First-principles data

At the GGA-PBE level, La3Se2S (space group Immm) shows a calculated E_gap of 0.0 eV.
According to HSE06@PBE, a 2D slab of ZrSn2S6 (space group C2/m) (1 layer) has a calculated E_gap of 1.9 eV.
At the rev-vdW-DF2 level, a 2D slab of WMoReS6 (space group Cm) (1 layer) shows a calculated E_gap of 0.0 eV.
At the HSE06@PBE level, the (100) surface of CdZn2S2Se (space group Imm2) (5.9 Å film) shows a calculated E_gap of 2.9 eV.
Experiment gives WSSe (P3m1) an optical gap of 1.89 eV (film, 1 layer, 4 K, reflectance contrast and photoluminescence). At the PBE+D3(BJ) level, a 2D slab of 2H-WSSe (2 layers) shows a calculated E_gap of 1.0 eV.
At the HSE06@PBE level, ordered Mg0.5Cd0.5Ga2O4 (space group R3m) shows a calculated E_gap of 3.0 eV.
According to r2SCAN0, ordered Zr0.25Ti0.75O2 (space group Cmmm) has a calculated E_gap of 4.5 eV.
According to GGA-PBEsol, the (100) facet of Ge3C (space group P-4m2) (9.1 Å film) has a calculated E_gap of 0.0 eV.
According to GGA-PBE, ordered Na3OBr0.5Cl0.5 (space group Fm-3m) has a calculated E_gap of 2.1 eV.
At the HSE06@PBE level, Ga6AsP4N (space group P1) shows a calculated E_gap of 0.8 eV.
At the GGA-PBE level, the (110) facet of CrFeNiCu (space group P4mm) (6.9 Å film) (remark: doubtful) shows a calculated E_gap of 0.0 eV.
At the r2SCAN+rVV10 level, Cs2K2Ag2SbBi (space group Pm) shows a calculated E_gap of 1.2 eV.
In the lab, bulk YBi (Fm-3m) shows a band gap of 0 eV (metallic, no gap). At the GGA-PBE level, the (001) facet of NaCl-type YBi (9.5 Å film) shows a calculated E_gap of 0.0 eV.
Experimentally, bulk AlP (phase not stated) has a band gap of 2.5 eV (at 0 or 4 K). According to PBE0@PBE, the (11-20) facet of 2H-AlP (7.8 Å film) has a calculated E_gap of 3.3 eV.
As measured, CaTiO3 (perovskite, Pnma) has a band gap of 3.49 eV (commercial sample). At the HSE level, tetragonal CaTiO3 (space group I4/mcm) shows a calculated E_gap of 3.8 eV.
At the PBE0@PBE level, a 2D slab of InGa2Se2S (space group Cm) (1 layer) shows a calculated E_gap of 3.4 eV.
At the HSE06@PBE level, cristobalite-type BPO4 (space group I-4) shows a calculated E_gap of 9.4 eV.
According to DFT-LDA, ordered Al0.5In0.5As0.25Sb0.75 (space group Amm2) has a calculated E_gap of 0.0 eV.
At the PBE+D3(BJ) level, Bi2Sb4Te9 (space group C2/m) (remark: doubtful: the gap is so narrow that the bands may be crossed or inverted) shows a calculated E_gap of 0.0 eV.
At the r²SCAN level, the (0001) facet of delta-Pd2Al3 (20.9 Å film) shows a calculated E_gap of 0.0 eV.
Experiment gives Ca3GeO (Imma) a band gap of 0.8 eV (powder, diffuse reflectance). At the B3LYP level, cubic antiperovskite Ca3GeO shows a calculated E_gap of 0.9 eV.
According to HSE, a 2D slab of HfSnN2Cl2 has a calculated E_gap of 2.7 eV.
According to GGA-PBE, ordered CdS0.5Te0.5 (space group P3m1) has a calculated E_gap of 0.0 eV.
According to DFT-LDA, ordered Sc0.25In0.25Al0.5N (space group Pm) has a calculated E_gap of 2.2 eV.
According to HSE06@PBE, a (10-10)-oriented slab of LiCl (about 14 Å thick, with I for the outermost Cl) has a calculated E_gap of 4.3 eV.
According to HSE06@PBE, a 2D slab of ordered In0.75Ga0.25Te0.25Se0.75 (space group Cm) (1 layer) has a calculated E_gap of 2.3 eV.
According to PW91, the (010) facet of ordered RuP0.5As0.5 (space group Pmn21) (16.9 Å film) has a calculated E_gap of 0.0 eV.
According to HSE06@PBE, the (11-20) facet of ordered Mg0.5Zn0.5Se (space group P3m1) (4.1 Å film) has a calculated E_gap of 3.9 eV.
At the r2SCAN+rVV10 level, the (11-20) facet of TiWC2 (space group R-3m) (6.0 Å film) shows a calculated E_gap of 0.0 eV.
At the GGA-PBEsol level, a (100) film of TiGa3 (about 8 Å thick, with Si for the outermost Ga) shows a calculated E_gap of 0.0 eV.
In the lab, bulk NiAl (CsCl structure, Pm-3m) shows a band gap of 0 eV (metallic, no gap). According to DFT-LDA, the (110) facet of CsCl-type NiAl (6.1 Å film) has a calculated E_gap of 0.0 eV.
Experimentally, MgO (Fm-3m) has a band gap of 7.6 eV. According to DFT-LDA, MgO (space group Pm-3n) has a calculated E_gap of 2.6 eV.